Computed values

With vdW-DF2, we obtain for HfSSe in P3m1 (under an applied pressure of 8 GPa) an atomic volume of 22.3 Å^3/atom.

Calculations on MnO6SnSr2 in I4/m with r2SCAN (remark: doubtful) yield a directional harmonic mean hole mass ⟨1/m_h*⟩⁻¹ of 1.572 m_e.

Calculations on CsVF3 in Pm-3m with PBEsol+D3(BJ)-ATM yield a B_0 of 81 GPa.

Calculations on Se2Sn in Fdd2 with AM05 (remark: doubtful: it includes the strain energy of another functional's geometry) yield a formation energy from the elements of -0.30 eV atom⁻¹. In the lab, Se2Sn (P-3m1) shows a formation enthalpy of -120 kJ/mol (298 K, thermochemical tables).

Calculations on BCaIr2P in I4mm with LDA yield an atomic volume of 14.1 Å^3/atom.

With r2SCAN, we obtain for Tl3GaP4 in Pm a theoretical density of 6.550 g/cc, a mean NN distance of 2.490 Å, a cell length a of 6.843 Å, a lattice constant b of 4.143 Å, a c-axis lattice parameter of 7.214 Å and a conventional unit-cell parameter β of 90.01 degrees.

With r2SCAN, we obtain for Ga2Te3 in I41md a formation energy from the elements of -0.39 eV atom⁻¹. In experiments on Ga2Te3 (F-43m), the formation enthalpy is -0.4125 eV/atom (298 K, calorimetry).

With r2SCAN, we obtain for O6SrV2 in C2/m (under an applied pressure of 6 GPa) a cell length a of 8.960 Å, a lattice constant b of 3.597 Å, a c-axis lattice parameter of 7.222 Å, a theoretical density of 4.314 g/cc, a mean NN distance of 1.792 Å and a shortest center-to-vertex distance in the O coordination polyhedron of 1.662 Å.